Computed values

Pt4Cu3 in R3, -1% uniaxial strain along [1-100] by WC => electronic density of states near the Fermi level (within about 0.2 eV) 0.815 states/eV per atom
HfTiZr₂O₂ in P1, #1 by MACE-MPA-0 (machine-learned potential) => mean atomic volume 15.0 Å^3/atom
AlB2-type MoB₂ by SevenNet-0 (machine-learned potential) => isotropic shear modulus μ (Hill approximation) 41.75 GPa, Young's modulus E in the Hill approximation 119.9 GPa, c11 458.5 GPa, c12 285.9 GPa, c13 230.4 GPa, c33 421.9 GPa; vs observed: MoB2 (phase not stated): Young's modulus 569 GPa
Mg₃GaSn₄ in Pmmm, #47 by DFT (LDA) => electronic density of states near the Fermi level (within about 0.2 eV) 0.434 states/eV per atom
Zr₄N₃ in C2/m, #12 by HISS => mean atomic volume 13.6 Å^3/atom
MgCd₂Y₃Au₂Ag in Ama2, #40 by DFT-r2SCAN => formation energy per atom -0.64 eV/atom
Ca2In6Cd in P-3m1 by DFT-PBEsol => bulk modulus K 45 GPa
Pd₃Cu₇ in C2/m, #12, +1.2% uniaxial strain along [001] by MACE-MPA-0 (machine-learned potential) => ΔE vs. the undeformed cell 0.845 meV per atom, uniaxial tensile stress (negative in compression) 1.673 GPa
HfPdNi2Si4 in Pm by DFT-r2SCAN (remark: doubtful: it relaxed to a cell whose proportions differ from the given one's by over 8%) => mean atomic volume 13.7 Å^3/atom
LaFe₃Ge₂ in P6₃/mmc, #194, spins ferromagnetic by DFT (LDA) (remark: doubtful: the result may owe much to the strain of another method's geometry) => net spin moment 0.82 Bohr magnetons per atom
Y₃BiO₆ in R3̄, #148 by M06-SX => calculated band gap 4.07 eV
Mn3Pt in Pm-3m, spins 120° order by DFT-PBEsol (remark: doubtful) => energy relative to the ferromagnetically initialized state -230.6 meV per Mn atom
Hg4ZnSeTe4 in I-4m2, -2% biaxial strain in the (001) plane by PET-OMAD-S (machine-learned potential) => ΔE vs. the undeformed cell 3.030 meV per atom, average of the two in-plane principal stresses (tension taken as positive) -0.771 GPa
Ti4Mo3 in I4/mmm by WC => electronic density of states near the Fermi level (within about 0.2 eV) 1.477 states/eV per atom
SbN₉ in R3̄, #148, at 0.5 GPa by HSE06+D3 => calculated band gap 3.81 eV
La₂CuSn₆ in Amm2, #38, +3% biaxial strain in the (001) plane by PET-OMAD-S (machine-learned potential) => ΔE vs. the undeformed cell 14.29 meV per atom, average of the two in-plane principal stresses (tension taken as positive) 2.768 GPa
RbVP₂O₈ in C2/m, #12 by DFT-PBEsol (remark: doubtful) => harmonic average of the effective mass of holes over crystal directions 2.837 mₑ
CuAu-type CuInS₂ by PET-OMat-S (machine-learned potential) => c44 35.38 GPa, isotropic Poisson ratio (VRH) 0.327, speed of sound (longitudinal, polycrystalline) 4.629 km/s, vt (polycrystal) 2.348 km/s, Debye temperature from elastic constants 280.8 K; vs observed: CuInS2 (I-42d): Debye temperature 273 K (calorimetric, low-temperature heat capacity)
SiO₂ in P1, #1, +2% uniaxial strain along [100] by DFT-HSE06 => calculated minimum vertical band gap 7.533 eV, ΔE vs. the undeformed cell 2.350 meV per atom, uniaxial tensile stress (negative in compression) 2.405 GPa; vs observed: unstrained SiO2 (P42/mnm): optical gap 8.75 eV (single crystal, 290 K, optical absorption threshold)
Zn₂GaAl₃O₈ in Cm, #8 by HSE06@PBE => calculated minimum vertical band gap 4.282 eV
ZrTaGaC in P3m1, #156 by r2SCAN+rVV10 => mean atomic volume 15.3 Å^3/atom
C₄Cl₆ in C2/m, #12 by HSE06+D3 => unit-cell parameter a 8.793 Å, c-axis lattice parameter 5.916 Å, ρ_calc 1.572 g cm⁻³, average distance from each atom to its closest neighbor 1.590 Å, β (conventional cell) 108.5 deg, minimum distance from Cl to its nearest neighbors 1.766 Å
Cs₂IrF₆ in Fm3̄m, #225 by DFT-r2SCAN => ρ_calc 5.195 g cm⁻³, average distance from each atom to its closest neighbor 2.234 Å, unit-cell parameter a 9.010 Å, average Ir-site bond length (6 nearest neighbors) 1.959 Å
CoRhAl in F4̄3m, #216, on the lattice of CoCuAl by DFT-r2SCAN => calculated band gap 0.00 eV